Crystal	Space group	System	Method	Result	experimental value
bytízite (Cu3SbSe3)	-	-	vdW-DF2	E_f -0.2 eV/atom	formation enthalpy = -164 kJ/mol (at 298 K, by electromotive force measurements)
sulvanite Cu3VS4	P-43m	-	PBE+D3	ω_max(Γ) with LO-TO splitting 447 cm⁻¹	-
ferroelectric LiTaO3	R3c	on the r2SCAN structure	G0W0@r2SCAN	theoretical minimum direct energy gap 5.96 eV	smallest direct gap = 4.9 eV (298 K)
BaSn5	P6/mmm	-	BLYP	cell volume per atom 34 Å^3/atom	-
rhombohedral silver tantalate	R3c	-	DFT (r2SCAN)	cell volume per atom 12 Å^3/atom	volume = 12.10 Å³/atom (diffraction)
Lu5Ge3	P63/mcm	-	RPBE	cell volume per atom 24 Å^3/atom	-
Ti2AlN	P63/mmc	-	r2SCAN, at 300 K with vibrations	cell volume per atom 13 Å^3/atom	-
alpha-zinc silicate	-	-	hybrid DFT (HSE06)	unit-cell edge length a 14.000 Å; c lattice constant 9.325 Å	a = 13.96, c = 9.34 Å (willemite)
hexagonal holmium manganite	P63cm	-	PBE+U	incompressibility 148 GPa	-
strontium azide (Sr(N3)2)	Fddd	-	RPBE	E_f 0.0 eV/atom	formation enthalpy = 8.8 kJ/mol (298 K)
MgCr2O4	Cmcm	-	MS2	incompressibility 203 GPa	bulk modulus = 185.4 GPa (with its pressure derivative fixed at 4, by x-ray diffraction under pressure)
bowieite (rhodium(III) sulfide)	-	-	r2SCAN+D4	theoretical band-gap energy 0.5 eV	band gap = 0.8 eV (300 K, thermal activation)
Na2Ti2Sb2O	I4/mmm	-	RPBE	cell volume per atom 21 Å^3/atom	volume = 20.40 Å³/atom (diffraction)
chromium(III) chloride (CrCl3)	C2/m	-	optB86b-vdW	unit-cell edge length a 5.959 Å; length of lattice vector b 10.318 Å; c lattice constant 6.075 Å; unit-cell angle β 108.53 degrees	a = 5.958, b = 10.333, c = 6.11 Å (powder X-ray diffraction with Si standard, on the paper's own axes)
VCo3	P63/mmc	-	AM05	E_f -0.2 eV/atom	-
holmium orthoferrite (HoFeO3)	Pnma	-	r2SCAN, with HSE06's ε∞	total (electronic + ionic) dielectric constant 28	-